Formula; Space group; Case; Theory; Remark; Result; experiment
CuZnS2O8; C2/m; -; SevenNet-l3i5 (machine-learned potential); without LO-TO splitting; top zone-centre optical mode 1115 cm-1; -
CsBaHgBi; F-43m; on the lattice of RbBaHgBi; TPSS; -; electron effective mass m* 0.16 m_e; -
WTiS2Se2; P-6m2; -; optB88-vdW; doubtful: the average over energy may be far from the value at the Fermi level itself, and can even change the other way; D(E) averaged from about 0.2 eV below to about 0.2 eV above EF 0.413 states/eV per atom; -
SnC; Imm2; -; rev-vdW-DF2; -; mean atomic volume 16.1 Å³ per atom; -
HfCo6Ge6; P6/mmm; under biaxial strain of +0.8% in the (10-10) plane; r2SCAN+rVV10; -; D(E) averaged from about 0.4 eV below to about 0.4 eV above EF 0.585 states/eV per atom; -
C6H14N4O6; P21/c; under biaxial strain of +3% in the (100) plane; HSE06+D3; -; calculated energy gap 4.72 eV; -
Hf4GaSe8; F-43m; -; HSE12; -; mean atomic volume 23.8 Å³ per atom; -
In5Al3As5Sb3; R3m; -; r2SCAN; -; mean atomic volume 28.7 Å³ per atom; -
HfTaW6S12Se4; Imm2; -; rVV10; -; heat of formation -0.83 eV atom⁻¹; -
Nb3MoRu2; P4/mmm; -; MACE-MPA-0 (machine-learned potential); -; "Voigt–Reuss–Hill shear modulus 66.42 GPa; aggregate Young's modulus Y (VRH) 181.5 GPa; C11 323.2 GPa; C12 196.7 GPa; C13 166.4 GPa; C33 336.6 GPa"; -
HfSiGe2O8; C2/m; -; r2SCAN; -; bulk modulus B0 256 GPa; -
NaAlSe2; I-42d; ε_[110] = -1.6%, uniaxial; PET-OMat-S+D3(BJ) (machine-learned potential); doubtful: it relaxed to a cell whose proportions differ from the given one's by over 8%; mean atomic volume 25.0 Å³ per atom; unstrained NaAlSe2 (C2/c): volume 24.88 Å³/atom (diffraction)
MoNb6Au; Amm2; -; r2SCAN; -; D(E) averaged from about 0.2 eV below to about 0.2 eV above EF 0.801 states/eV per atom; -
Ag2Ir5; I4/mmm; -; PET-OMat-S (machine-learned potential); -; bulk modulus B0 210 GPa; -
Pd5AuSn3; P63/mcm; at 2.5 GPa; HSE06; -; mean atomic volume 16.8 Å³ per atom; -
Al3B2As5; Imm2; in the Ga3B2As5 lattice; MS0; -; electron effective mass m* 0.33 m_e; -
BTe; Fmm2; under +1.12% shear between [010] and [100]; LDA; -; "strain energy 0.166 meV atom⁻¹; shear stress component 0.228 GPa"; -
RhGa2Al6; P-62m; -; PBEsol; -; mean atomic volume 16.2 Å³ per atom; -
ZnIn2S2TeSe; P1; -; rMS-RPBEl; -; electron effective mass m* 0.17 m_e; -
LaSnSbO6; P312; -; HSE06+BSE; -; real part of the complex refractive index at 589 nm with excitonic effects 1.909; -
NaScS2; P63/mmc; -; r2SCAN; -; hole effective mass mh* harmonically averaged over directions 0.537 m_e; -
In2Ga2Te3S; Cmmm; -; optB86b-vdW; doubtful: it includes the strain energy of another functional's geometry; heat of formation -0.36 eV atom⁻¹; -
HfTa3Nb4; I4/mmm; -; GAM; -; D(E) averaged from about 0.4 eV below to about 0.4 eV above EF 1.492 states/eV per atom; -
NpNi2Si2; I4/mmm; -; AM05; -; "D(E) averaged from about 0.4 eV below to about 0.4 eV above EF 2.146 states/eV per atom; degree of spin polarisation around EF 24.81 %; maximum local spin moment 3.270 μB"; -
Rh4AuIn3; P4/mmm; -; r2SCAN; -; D(E) averaged from about 0.2 eV below to about 0.2 eV above EF 0.504 states/eV per atom; -
Na2ZnSiTe4; I-4; at p = 2 GPa; HSE06; doubtful: it relaxed to a cell whose proportions differ from the given one's by over 8%; electron effective mass m* 0.87 m_e; -
GeTi4C4Sn; I-4; -; MGGAC; -; calculated lowest direct bandgap 0.784 eV; -
Mg4Ce2PtCu; Amm2; -; PBEsol; -; d_max from Ce to its first coordination shell 3.396 Å; -
Ti3Cu2Ga3; P-62m; -; r2SCAN; -; D(E) averaged from about 0.2 eV below to about 0.2 eV above EF 0.694 states/eV per atom; -
UV2; Fd-3m; -; MACE-MPA-0 (machine-learned potential); without LO-TO splitting; top zone-centre optical mode 235 cm-1; -
B5P2AsSb2; P1; P1-ordered, unlike-pair fraction 44%; PBEsol; -; ΔE vs. C2 order 7.547 meV atom⁻¹; -
NpSn3; P4/mmm; -; LDA; -; magnetic moment 0.00 μB/atom; -